First-principles data

At the r2SCAN+rVV10 level, Ba1 Cu2 Se4 Sn1 (Ama2) shows an average volume per atom of 26 Å³ per atom. Measurements on it find a volume of 26.37 Å³/atom (298 K, diffraction).
At the r2SCAN level, Lu1 O6 Pb1 Sr1 Ta1 (R3) shows an average volume per atom of 14 Å³ per atom.
At the r2SCAN+rVV10 level, Br1 S1 W1 (F-43m) shows an average volume per atom of 20 Å³ per atom.
At the r2SCAN level, H3 N7 O2 Si7 (P1) shows an average volume per atom of 13 Å³ per atom.
At the r2SCAN level, Au2 Gd6 Ir1 (P-62m) shows an average volume per atom of 26 Å³ per atom.
At the r2SCAN level, F6 Na1 P1 (R-3) shows an average volume per atom of 13 Å³ per atom. When F6 Na1 P1 (Fm-3m) is measured, the volume is 13.79 Å³/atom (diffraction).
At the PBE level, Gd1 Lu1 O3 (R-3) shows an average volume per atom of 15 Å³ per atom.
At the r2SCAN level, svyatoslavite (CaAl₂Si₂O₈) shows an average volume per atom of 13 Å³ per atom. Experiment gives CaAl2Si2O8 (P-1) a volume of 12.86 Å³/atom (diffraction).